Calculated properties

Within r2SCAN meta-GGA, Nb2Fe3Pt3 (Pmmm) is found to have a density of 13.63 g/cm³, a mean distance to the nearest neighbour of 2.660 Å, a lattice constant a of 3.842 Å, a lattice constant b of 3.906 Å, a lattice constant c of 7.622 Å and a mean distance from the Nb site to its 12 nearest neighbours of 2.727 Å.

tetragonal TiTa5Al2 (P-4m2, No. 115) was studied in r2SCAN meta-GGA, where its density equals 12.12 g/cm³, its mean distance to the nearest neighbour equals 2.645 Å, its lattice constant a equals 5.184 Å, its lattice constant c equals 5.130 Å and its mean distance from the Ta site to its 14 nearest neighbours equals 3.000 Å.

hexagonal Y3RuSn3Ge2 (P-62m, No. 189) (under uniaxial strain of +1.5% in the [1-100] direction) was studied in r2SCAN+rVV10, where its volume equals 22.1 Å³ per atom.

orthorhombic TaVNi6 (Pmm2, No. 25) ((010)-plane biaxial strain: +3.6%, cell clamped out of plane) was studied in r2SCAN meta-GGA, where its density of states within about 0.2 eV of the Fermi level equals 0.753 states/eV per atom, its energy relative to the unstrained cell equals 46.30 meV/atom and its mean in-plane stress, positive in tension equals 16.48 GPa.

Within HSE06 hybrid DFT, tetragonal ZnMnAsO (P4/nmm, No. 129) (udud magnetic order) is found to have a magnetic moment of 0.00 μB per atom.

Within DFT (PBEsol), monoclinic LaLuO3 (P2/c, No. 13) is found to have a lattice constant a of 5.841 Å, a lattice constant b of 7.407 Å, a lattice constant c of 6.558 Å, a density of 8.475 g/cm³, a mean distance to the nearest neighbour of 2.235 Å and a β of the conventional cell of 91.73 °.

Within HSE06 hybrid DFT, massicot (PbO) (P = 4 GPa) is found to have a theoretical smallest direct gap of 2.882 eV. In experiments on PbO (P4/nmm) at ambient pressure, the smallest direct gap is 2.84 eV (300 K, optical absorption).

monoclinic ordered IrSnSe0.5S0.5 (Pc, No. 7) (-2.4% (010) biaxial strain) was studied in r2SCAN meta-GGA, where its volume equals 19.0 Å³ per atom.

monoclinic Hf4Pt3Pd (Pm, No. 6) was studied in r2SCAN meta-GGA, where its volume equals 18.6 Å³ per atom.

rhombohedral MgGa2O4 (R3m, No. 160) was studied in HSE06 hybrid DFT, where its theoretical band gap equals 4.32 eV.

Ti4Ag3 (I4/mmm) was studied in EAM (force field), where its bulk modulus equals 96 GPa.

Within HSE06 hybrid DFT, AlB2-type TaB2 (P6/mmm, No. 191) (strained +3.6% in shear between [0001] and [11-20]) is found to have a density of states within about 0.2 eV of the Fermi level of 0.269 states/eV per atom and a mean Fermi velocity of 10.52 10⁵ m/s.

SiGeO4 (I-4) was studied in optB86b-vdW, where its volume equals 14.9 Å³ per atom.

BeNa2F4 (I-42m) was studied in r2SCAN meta-GGA, where its electron effective mass equals 0.62 electron masses.

Within DFT-LDA, monoclinic AuSn2Sb3 (Cm, No. 8) is found to have a theoretical band gap of 0.00 eV.

Within rev-vdW-DF2, α-MoO3 (Pnma) (+1.6% biaxial strain in the (100) plane) is found to have an energy relative to the unstrained cell of 4.107 meV/atom and a mean in-plane stress, positive in tension of 3.245 GPa.

trigonal Sr3Mn2FeO9 (P3m1, No. 156) was studied in r2SCAN meta-GGA, where its magnetic moment equals 0.27 μB per atom.

triclinic C3F6 (P-1, No. 2) (P = 1 GPa) was studied in DFT-LDA, where its volume equals 10.6 Å³ per atom.

rhombohedral Nb2V3Mo (R-3m, No. 166) was studied in HISS, where its volume equals 15.2 Å³ per atom.

Within r2SCAN meta-GGA, rhombohedral Mg2RuFeO6 (R3, No. 146) (R3-ordered, unlike-pair fraction 54%) (remark: doubtful: the cells may be in different spin or electronic states, so their differences needn't come from the stated change) is found to have an energy relative to the R3 order with 100% unlike pairs of -77.74 meV/atom.

Mn3WO6 (R-3) (-1.5% uniaxial strain along [11-20], other dimensions held) was studied in Hartree-Fock (remark: not the ground state), where its magnetic moment equals 1.50 μB per atom.

Within PET-OMat-S (machine-learned potential), monoclinic TiNi3Si2 (C2/m, No. 12) is found to have a volume of 12.5 Å³ per atom.

orthorhombic Zr3CP (Cmcm, No. 63) was studied in r2SCAN meta-GGA, where its bulk modulus equals 166 GPa.

Within DFT (PBEsol), Sc8AsP3Te4 (R-3m) is found to have a volume of 21.3 Å³ per atom.